Calculated properties

Q: What does PET-OMat-S (machine-learned potential) give for cubic iron monoaluminide (Pm-3m, no. 221) (+1.6% (001) biaxial strain, out-of-plane dimension fixed) (remark: without LO-TO splitting)?
A: The top optical phonon is 322 cm⁻¹.

Q: What does DFT-PBEsol give for antiperovskite SnCa3O (Pm-3m, no. 221)?
A: The energy of formation is -1.71 eV per atom.

Task: estimate the HSE06@PBE result for monoclinic aluminum gallium phosphide (Al2GaP3) (Cc, no. 9) (biaxially strained by +1.5% in the (001) plane).
Answer: calculated band gap 2.21 eV

Task: estimate the PET-OMat-S (machine-learned potential) result for monoclinic ordered NbAs0.5P0.5 (Cm, no. 8).
Answer: shear modulus (Hill average) 96.32 GPa, Young's modulus (Hill average) 243.6 GPa, Poisson's ratio (Hill average) 0.265, longitudinal speed of sound in a polycrystal 6.502 km/s, transverse speed of sound in a polycrystal 3.678 km/s and elastic Debye temperature 473.5 K

Q: What does RPBE give for rhombohedral intermetallic MoCo (R-3m, no. 166) (remark: not the ground state)?
A: The net moment is 0.41 μB per atom.

Task: estimate the PET-OMat-S (machine-learned potential) result for rhombohedral titanium niobium molybdenum carbide (Ti2NbMoC4) (R3m, no. 160) (remark: without LO-TO splitting).
Answer: top optical phonon 681 cm⁻¹

Task: estimate the DFT-r2SCAN result for hexagonal ordered W0.5Mo0.5SSe (P-6m2, no. 187).
Answer: calculated smallest direct gap 1.267 eV
As measured, W0.5Mo0.5SSe (alloy, P63/mmc) has an optical gap of 1.74 eV (nanostructure, UV-Vis absorbance).

Task: estimate the DFT (LDA) result for Si2CO6 (C2) (at 2 GPa).
Answer: longest distance from C to its first shell of neighbours 1.380 Å and change in volume -2.267 %

Task: estimate the PBE+D3(BJ) result for trigonal ordered Ga0.75Al0.25Te0.125Se0.875 (P3m1, no. 156).
Answer: mean electron mass 0.37 electron masses

Q: What does DFT-r2SCAN give for BaCaTi2O6 (I-42m) (on the lattice of SrCaTi2O6)?
A: The lowest optical phonon at the zone centre (negative if imaginary) is -60.75 cm⁻¹.

Task: estimate the PET-OMat-S (machine-learned potential) result for rhombohedral ruthenium cobalt iridium silicide (RuCo2IrSi8) (R3m, no. 160) (remark: without LO-TO splitting).
Answer: top optical phonon 352 cm⁻¹

Q: What does DFT-PBE give for CoNi3Si4 (Pm) (+1.5% biaxial strain in the (010) plane)?
A: The longest distance from Ni to its first shell of neighbours is 2.750 Å and the strain normal to the (010) plane is -2.526 %.

Task: estimate the HSE06@PBE result for monoclinic GeSi2N4 (Pm, no. 6) (-3.6% (100) biaxial strain, out-of-plane dimension fixed).
Answer: calculated smallest direct gap 5.961 eV

Task: estimate the DFT-PBE result for tetragonal zirconium tungsten oxide (ZrWO5) (I4mm, no. 107).
Answer: density 4.247 g/cm³, mean distance to the nearest neighbour 1.879 Å, lattice constant a 5.335 Å, lattice constant c 9.754 Å and mean distance from the Zr site to its 5 nearest neighbours 2.037 Å

Q: What does DFT-PBEsol give for rhombohedral gallium aluminum oxide (GaAlO3) (R3c, no. 161) (+2.4% (0001) biaxial strain, out-of-plane dimension fixed)?
A: The energy relative to the unstrained cell is 17.77 meV/atom and the mean in-plane stress, positive in tension is 12.82 GPa.

Task: estimate the DFT-PBEsol result for tetragonal nickel oxide (Ni3O4) (I41/amd, no. 141) (lattice parameters set to Mn3O4 values) (remark: doubtful: the cells may be in different spin or electronic states, so their differences needn't come from the stated change).
Answer: net moment 0.00 μB per atom

Task: estimate the BLYP result for L10 PtNi.
Answer: volume 14.1 Å³ per atom

Task: estimate the PBE+D3(BJ) result for TiPtS4 (P-3m1).
Answer: density of states within about 0.2 eV of the Fermi level 0.201 states/eV per atom, shear modulus (Hill average) 35.96 GPa, Young's modulus (Hill average) 86.61 GPa, elastic constant C11 164.1 GPa, elastic constant C12 44.54 GPa and elastic constant C13 19.43 GPa

Q: What does PET-OMat-S (machine-learned potential) give for orthorhombic gallium indium nitride (Ga2InN3) (Immm, no. 71)?
A: The volume is 10.9 Å³ per atom.

Task: estimate the HSE06@PBE result for trigonal ordered In0.5Ga0.5S0.25Se0.75 (P3m1, no. 156).
Answer: calculated band gap 1.03 eV

Task: estimate the PBE+U result for Rb3PdVO4 (Cmcm).
Answer: lattice constant a 6.480 Å, lattice constant b 10.11 Å and lattice constant c 11.17 Å

Q: What does DFT (LDA) give for Ni (Fm-3m) (spins alternating (001) planes) (remark: doubtful)?
A: The density of states within about 0.4 eV of the Fermi level is 2.182 states/eV per atom.

Task: estimate the DFT-PBE result for L12 Fe3Ga (Pm-3m).
Answer: lowest optical phonon at the zone centre (negative if imaginary) 183.9 cm⁻¹

Q: What does DFT-PBE give for rhombohedral gallium aluminum arsenide (Ga5AlAs6) (R3, no. 146) (biaxially strained by +2.4% in the (0001) plane) (remark: doubtful: the gap is so narrow that the bands may be crossed or inverted)?
A: The calculated band gap is 0.11 eV.